First-principles data

Task: estimate the r²SCAN-L result for orthorhombic MnAl6 (+1.2% shear strain between [001] and [100]).
Answer: theoretical band-gap energy 0.00 eV
Measurements on unstrained MnAl6 (Cmcm) find a band gap of 0 eV (metallic, no gap).

Task: estimate the HSE06+D3(BJ) result for monoclinic C18H16S2 in #14 (at 4.5 GPa).
Answer: theoretical band-gap energy 3.13 eV

Task: estimate the DFT (PBEsol) result for tetragonal TaRu2RhAl2 in #99.
Answer: theoretical band-gap energy 0.00 eV

Q: What does HSE06 hybrid DFT give for Sc3ZnC in Cmcm (on the lattice of Sc3ZnO)?
A: The theoretical band-gap energy is 0.00 eV.

Q: What does HSE06 hybrid DFT give for Cs2H2SSe in P-1 (P-1 order with 100% unlike pairs)?
A: The theoretical band-gap energy is 4.01 eV.

Task: estimate the HSE06 hybrid DFT result for rhombohedral LiNCO in #160.
Answer: theoretical band-gap energy 6.34 eV

Q: What does HSE06 hybrid DFT give for trigonal Li3CeSb2 in #164 (+2.4% shear strain between [11-20] and [1-100])?
A: The theoretical band-gap energy is 0.24 eV.

Task: estimate the HISS result for trigonal HgMn3Se3Te in #156 (spins ferromagnetic).
Answer: theoretical band-gap energy 1.24 eV

Q: What does HSE06 hybrid DFT give for monoclinic La4AgS7 in #12 (-1.2% biaxial strain in the (010) plane) (remark: doubtful: a missing or small moment may come from starting with too little spin, or none)?
A: The theoretical band-gap energy is 0.00 eV.

Task: estimate the DD-r²SCANH result for orthorhombic Ge2H6O2S in #63 (-1.5% uniaxial strain along [010]).
Answer: theoretical band-gap energy 5.85 eV

Task: estimate the HSE06+D3(BJ) result for monoclinic C8H6N2S6 in #14 (at 0.5 GPa).
Answer: theoretical band-gap energy 1.06 eV

Task: estimate the r²SCAN+SOC result for monoclinic Rh3ReAs4 in #6 (-2% biaxial strain in the (001) plane).
Answer: theoretical band-gap energy 0.00 eV

Task: estimate the rev-vdW-DF2 result for Nb2SSe3 in P3m1.
Answer: theoretical band-gap energy 0.00 eV

Q: What does rev-vdW-DF2 give for SnMoS4 in Pmma (-0.8% biaxial strain in the (010) plane)?
A: The theoretical band-gap energy is 0.00 eV.

Task: estimate the LDA (VWN) result for alpha-germanium monosulfide.
Answer: theoretical band-gap energy 0.99 eV
Experimentally, it has a band gap of 1.59 eV (single crystal, room-temperature absorption).

Q: What does HSE06 hybrid DFT give for cubic PbSrAsSbO6 in #216 (remark: doubtful: two programs disagree under PBEsol)?
A: The theoretical band-gap energy is 1.38 eV.

Q: What does HSE06 hybrid DFT give for MnGa2Al6 in P-6?
A: The theoretical band-gap energy is 0.00 eV.

Q: What does HSE06 hybrid DFT give for TiNb4 in C2/m (+1.6% uniaxial strain along [100])?
A: The theoretical band-gap energy is 0.00 eV.

Q: What does HSE06 hybrid DFT give for LiTaO3 in Pnma (at 12 GPa)?
A: The theoretical band-gap energy is 4.76 eV.
In experiments on LiTaO3 (R3c) at ambient pressure, the band gap is 4.71 eV (UV absorption edge).

Q: What does HSE06 hybrid DFT give for tetragonal CdTaNO2 in #99?
A: The theoretical band-gap energy is 1.62 eV.

Q: What does DFT (PBEsol) give for Tl2LiAlH6 in Fm-3m?
A: The theoretical band-gap energy is 0.79 eV.

Task: estimate the HSE06 hybrid DFT result for monoclinic ZnCdHg4S2Se4 in #8 (+1.5% biaxial strain in the (100) plane).
Answer: theoretical band-gap energy 0.60 eV

Q: What does QSGW give for tetragonal MgMnSe2 in #115 (at 6 GPa)?
A: The theoretical band-gap energy is 3.23 eV.

Q: What does DFT-LDA give for trigonal silver indium sulfide in #156?
A: The theoretical band-gap energy is 0.00 eV.
Experiment gives AgInS2 (chalcopyrite, I-42d) a band gap of 1.87 eV (direct).

Task: estimate the DD-PBE0 result for Ag4SiGeS6 in P1.
Answer: theoretical band-gap energy 1.75 eV

Task: estimate the HSE06 hybrid DFT result for orthorhombic KCuS in #63.
Answer: theoretical band-gap energy 1.67 eV

Task: estimate the DFT (PBEsol) result for orthorhombic ScB2N3 in #38 (remark: doubtful: the gap is so narrow that the bands may be crossed or inverted).
Answer: theoretical band-gap energy 0.02 eV

Q: What does HSE06 hybrid DFT give for rhombohedral In3VO7 in #160 (+2% biaxial strain in the (0001) plane, other dimensions held)?
A: The theoretical band-gap energy is 4.02 eV.

Task: estimate the DFT (PBEsol) result for V5Ru in P4/mmm.
Answer: theoretical band-gap energy 0.00 eV

Task: estimate the SCAN result for tetragonal Al4PNSb2 in #121.
Answer: theoretical band-gap energy 0.00 eV

Task: estimate the HISS+SOC result for PdAu6Sn in I4/mmm (on the lattice of PdAu6Ga).
Answer: theoretical band-gap energy 0.00 eV

Q: What does MS-B86bl give for cubic MnCo2Pb in #225 (-0.75% uniaxial strain along [001])?
A: The theoretical band-gap energy is 0.00 eV.